DFT results

C10H8Cl2CuI2N2 [P-1, no. 2] | HSE06+D3(BJ) | maximum spin magnetic moment on a single atom: 0.672 μ_B
C20H12N4NiS8 [P-1, no. 2], at 1 gigapascals | HISS | maximum spin magnetic moment on a single atom: 0.203 μ_B
VNbO4 [P-421m, no. 113] | LAK | maximum spin magnetic moment on a single atom: 1.801 μ_B
Cs2MnF2Br4 [I4/mmm] | WC | maximum spin magnetic moment on a single atom: 2.817 μ_B | magneto-crystalline anisotropy energy per atom (positive values indicate an easy axis): 0.083 meV per atom | uniaxial magnetocrystalline anisotropy constant Ku (positive for easy axis): 0.436 MJ/m³ | orbital magnetic moment μL of the most magnetic species: 0.065 μ_B
Rb2MnF6 [P63mc, no. 186], magnetic ordering: ferromagnetic | DFT-PBEsol | maximum spin magnetic moment on a single atom: 2.377 μ_B
PtFeGe2O6 [Cmmm, no. 65] | PBE+U | maximum spin magnetic moment on a single atom: 3.760 μ_B
EuCuSCl [P4/nmm] | hybrid DFT (HSE06) | maximum spin magnetic moment on a single atom: 6.714 μ_B
BaAu2VSe4 [I222, no. 23], alternating spin-up and spin-down (110) planes | hybrid DFT (HSE06) | maximum spin magnetic moment on a single atom: 1.161 μ_B
CuV2O6 [P-1, no. 2], -2.4% equibiaxial strain in (001), other strain components zero | DFT-PBEsol | maximum spin magnetic moment on a single atom: 0.557 μ_B | total energy per atom referenced to zero strain: 6.801 meV per atom | average in-plane normal stress (+ tensile, − compressive): -3.700 GPa [measured: unstrained CuV2O6 (triclinic, P-1): ordered moment 0.72 μB (for Cu, 0 K, powder neutron diffraction with NMR extrapolation)]
RbErS2 [R-3m, no. 166] | SOGGA | maximum spin magnetic moment on a single atom: 2.715 μ_B
HfZrVTe6 [Cm], spins alternating (010) planes | HSEsol | maximum spin magnetic moment on a single atom: 2.042 μ_B
EuOF [R-3m, no. 166] | hybrid DFT (HSE06) | maximum spin magnetic moment on a single atom: 5.905 μ_B
InMnGaCl6 [P312, no. 149], alternating spin-up and spin-down (0001) planes | vdW-DF-C09 | maximum spin magnetic moment on a single atom: 4.440 μ_B
V2Sn3S6Se4 [P3m1] | hybrid DFT (HSE06) | maximum spin magnetic moment on a single atom: 1.361 μ_B
USb2 [Pa-3] | DFT (r2SCAN) | maximum spin magnetic moment on a single atom: 2.354 μ_B | total energy with respect to the Pnma structure: 404.4 meV per atom [measured: USb2 (P4/nmm): ordered moment 1.88 μB (for U)]
TiRhCoGe [R3m, no. 160] | DFT-PBEsol | maximum spin magnetic moment on a single atom: 1.159 μ_B
K4RuO4 [C2/m, no. 12] | DFT (r2SCAN) | maximum spin magnetic moment on a single atom: 1.315 μ_B
TiAlS3 [Pnma, no. 62] | hybrid DFT (HSE06) | maximum spin magnetic moment on a single atom: 0.895 μ_B
wolframite NiWO4 | hybrid DFT (HSE06) | maximum spin magnetic moment on a single atom: 1.730 μ_B | median optical transition energy: 8.042 eV [measured: ordered moment 2.25 μB (single crystal, for Ni, single-crystal neutron diffraction)]
LuVNO [P4/mmm, no. 123] | DFT (r2SCAN) | maximum spin magnetic moment on a single atom: 2.411 μ_B
MnFe4Al3 [P4/mmm, no. 123], under uniaxial strain of +2% in the [001] direction, other dimensions fixed | DFT-PBEsol | maximum spin magnetic moment on a single atom: 1.862 μ_B
Ba2CuSi2O7 [P-421m, no. 113], at 6 gigapascals | r2SCAN0 | maximum spin magnetic moment on a single atom: 0.818 μ_B
CeIr3B [Pm-3m] | DFT-PBEsol | maximum spin magnetic moment on a single atom: 0.167 μ_B | Hill-averaged Poisson ratio: 0.385 | polycrystalline longitudinal elastic wave velocity vl: 4.476 km/s | S-wave velocity of the polycrystalline material: 1.938 km/s | θD^el: 264.0 K
ScAgCu2F8 [I-4, no. 82], +3.6% equibiaxial strain in (001), other strain components zero | DFT-PBEsol | maximum spin magnetic moment on a single atom: 0.681 μ_B | total energy per atom referenced to zero strain: 23.51 meV per atom | average in-plane normal stress (+ tensile, − compressive): 7.949 GPa
Rb2MnCl6 [Fm-3m, no. 225], up-up-down-down spin configuration | DFT-PBEsol | maximum spin magnetic moment on a single atom: 2.839 μ_B | relative total energy (ferromagnetic start = 0): -5.156 meV per Mn atom
Cu4FeSi2S7 [C2, no. 5] | TASK (remark: not the ground state) | maximum spin magnetic moment on a single atom: 3.511 μ_B
SrFe2O6 [P63/mcm, no. 193] | PBEsol+U (remark: not the ground state) | maximum spin magnetic moment on a single atom: 2.777 μ_B
cubic perovskite TlMnCl3 | hybrid DFT (HSE06) | maximum spin magnetic moment on a single atom: 4.528 μ_B [measured: TlMnCl3 (phase not stated): ordered moment 4.7 μB (for Mn, 4.2 K, neutron diffraction)]
Cr4MoN3 [P63/mmc, no. 194] | hybrid DFT (HSE06) (remark: not the ground state; doubtful) | maximum spin magnetic moment on a single atom: 2.898 μ_B
Ag2CoI4 [P-42m, no. 111], UUD spin structure | DFT (LDA) | maximum spin magnetic moment on a single atom: 2.222 μ_B | energy relative to the state initialized with parallel spins: -8.173 meV per Co atom
O'3-NaNiO2 [C2/m], -0.75% biaxial strain in the (001) plane | r2SCAN+rVV10 | maximum spin magnetic moment on a single atom: 0.841 μ_B [measured: unstrained NaNiO2 (monoclinic Jahn-Teller distorted layered structure, C2/m): ordered moment 1 μB (powder, for Ni, neutron diffraction)]
KNiRhCl6 [P312, no. 149] | PBEsol+SOC | maximum spin magnetic moment on a single atom: 1.411 μ_B | maximum magnitude of the site-projected orbital moment: 0.127 μ_B